Simulation summary

## InAl3As3Sb (space group Amm2)
r2SCAN meta-GGA results
unit-cell parameter a: 4.175 Å
lattice constant b: 8.358 Å
lattice constant c: 11.82 Å

## As5 Ga2 In4 P1 (space group Pm)
r2SCAN meta-GGA results
unit-cell parameter a: 7.271 Å
lattice constant b: 4.187 Å
lattice constant c: 10.27 Å
lattice angle β of the conventional cell: 90.19 degrees

## BaSr2CaO4 (barium strontium calcium oxide) (space group P4/mmm)
r2SCAN meta-GGA results
Voigt–Reuss–Hill shear modulus: 54.29 GPa
polycrystalline Young's modulus (Hill): 135.8 GPa
ν_H: 0.251
longitudinal sound velocity v_l (polycrystalline): 5.776 km s⁻¹
shear sound speed (polycrystalline): 3.330 km s⁻¹
elastic Debye temperature θ_D: 422.7 K

## C16 Ge2 K6 N18 Pt3 (space group P1), far pair
r2SCAN meta-GGA results
pair interaction energy (negative = attractive): -0.751 eV

## Cu2HfSeS2 (space group P21/m)
r2SCAN meta-GGA results
crystal density: 6.152 g/cm³
nearest-neighbor distance averaged over all atoms: 2.334 Å
unit-cell parameter a: 6.387 Å
lattice constant b: 3.730 Å
lattice constant c: 10.19 Å
lattice angle β of the conventional cell: 94.07 degrees

## La3RhAl3Sn2 intermetallic (space group P-62m), (10-10) face, 12.9 Å film
r2SCAN meta-GGA results
nearest-neighbor distance averaged over all atoms: 2.833 Å
slab thickness between the outermost nuclei: 11.44 Å
smallest interatomic separation: 2.666 Å

## Sc4IrNi2 intermetallic (space group R-3m), (0001) face, 21.5 Å film
HSE06 hybrid DFT results
theoretical E_gap: 0.00 eV

## TiV2Cr (space group P4/mmm), (110) surface, 8.3 Å film
GGA-PBEsol results
E_vac − E_F: 4.60 eV

## Y4IrAg3 intermetallic (space group P4/mmm), (110) face, 9.9 Å film
vdW-DF-C09 results
remark: doubtful: it includes the strain energy of another functional's geometry
surface energy σ: 1.40 J/m2

## As1 Bi3 S6 (space group Cmc2_1), point defect Sb(Bi) (site 1 of 2), 8.33% Sb
DSH results
remark: doubtful: the cells may differ in a second way, such as a distortion that only some of them made, so their differences needn't come from the stated change
theoretical largest energy gap near the Fermi level: 1.973 eV
theoretical E_LUMO − E_HOMO: 1.973 eV

## Ta10Ge7 (tantalum germanide) (space group P-31m), (11-20) face, 7.7 Å film
HSE06 hybrid DFT results
remark: doubtful: it includes the strain energy of another functional's geometry
surface energy σ: 2.21 J/m2

## Cl1 H1 S1 Zr1 (space group R3m), two-dimensional structure, 1 layer
rev-vdW-DF2 results
remark: doubtful
ionization energy: 6.92 eV

## Ba2CaPd3Bi4 intermetallic (space group P-4m2), neutral point defect V(Ba), 30-atom cell, from the pure elements
HSE06 hybrid DFT results
remark: doubtful: it includes the strain energy of another functional's geometry
defect formation energy: 3.89 eV

## Br1 Cl5 N2 Y4 (space group Cm)
GGA-PBEsol results
m_h* (harmonic average over directions): 2.348 m_e
energy relative to the composition-weighted average of Y2NCl3 and Y2NBr3 in their C2/m forms: -2.117 meV/atom

## NaBaAgSnSe4 (space group I-4), (100) surface, 11.1 Å film
HSE06 hybrid DFT results
ionization energy: 6.18 eV

## Mg4Pd3 intermetallic (space group R-3), neutral point defect V(Mg) (next to 2 Mg and 6 Pd), 28-atom cell, Pd-rich
vdW-DF-cx results
remark: doubtful: it includes the strain energy of another functional's geometry
defect formation energy: -0.81 eV

## PdAg4Sn intermetallic, (100)-oriented film, about 9 Å thick (on the ordered crystal's own axes)
DFT-LDA results
remark: doubtful
density of states within about 0.2 eV of the Fermi energy: 0.237 states/eV per atom

## ZrTiO4 (zirconium titanate) (space group P-42_1m), (100) face, 9.4 Å film
GGA-PBEsol results
surface energy σ: 0.94 J/m2

## Co5Ni2 intermetallic, (001)-oriented film, about 11 Å thick ({210} on the underlying cubic axes), with Fe for the outermost Co
HISS results
theoretical E_gap: 0.00 eV

## VMo4 intermetallic (space group R-3m)
SevenNet-0 (machine-learned potential) results
Voigt–Reuss–Hill shear modulus: 16.59 GPa
polycrystalline Young's modulus (Hill): 48.69 GPa
elastic modulus C11: 283.4 GPa
elastic modulus C12: 240.3 GPa
elastic modulus C13: 229.8 GPa
elastic modulus C33: 276.6 GPa

## CaAu2Al (space group Pnma), (100) surface, 7.5 Å film
GGA-PBEsol results
surface energy σ: 1.26 J/m2

## CaMg5Cu2 (space group Immm)
DFT-LDA results
volume per atom: 20.3 Å³/atom

## Sc8InS4 (scandium indium sulfide) (space group I4/m)
BLYP results
density of states within about 0.4 eV of the Fermi energy: 0.732 states/eV per atom

## Ca2RhPt3Si4 (space group C222), Hf substituting for Ca, 1 in 6
HSEsol results
density of states within about 0.4 eV of the Fermi energy: 0.279 states/eV per atom

## MnPd4 intermetallic (space group I4/m), (110) face, 8.6 Å film
r2SCAN meta-GGA results
remark: not the ground state
E_vac − E_F: 4.77 eV

## YWN3 (yttrium tungsten nitride) (space group Cmcm)
r2SCAN meta-GGA results
unit-cell parameter a: 3.434 Å
lattice constant b: 13.17 Å
lattice constant c: 6.029 Å

## BaZn2Si2 (space group I4/mmm), (100) surface, 4.4 Å film
r2SCAN meta-GGA results
density of states within about 0.2 eV of the Fermi energy: 0.343 states/eV per atom

## Ga2AlSb3 (gallium aluminum antimonide) (space group Pmm2), neutral point defect V(Sb) (site 1 of 4), 24-atom cell, from the pure elements
SOGGA11 results
remark: doubtful: it includes the strain energy of another functional's geometry
defect formation energy: 2.62 eV

## Cd2ZnSe3 (cadmium zinc selenide) (space group P3m1)
TASK results
theoretical E_gap: 2.04 eV
experimental value: Cd2ZnSe3 (alloy, P63mc): band gap = 1.99 eV (295 K, photoluminescence)

## As1 Ga4 N1 P2 (space group Pmm2), point defect Si(As), 1 in 4
r2SCAN meta-GGA results
unit-cell parameter a: 3.725 Å
lattice constant b: 3.705 Å
lattice constant c: 10.56 Å
mean dopant–neighbour distance over the 4 closest atoms: 2.364 Å
relative variation of the volume per atom: -0.159 %

## rock-salt indium monoarsenide(110) surface (space group Fm-3m), 16.0 Å film
DFT-LDA results
theoretical E_gap: 0.00 eV
experimental value: bulk InAs (zinc blende, F-43m): band gap = 0.42 eV

## Au3In intermetallic (space group Pm-3m), neutral point defect In(Au), 32-atom cell
OFR2 results
remark: doubtful
density of states within about 0.4 eV of the Fermi energy: 0.346 states/eV per atom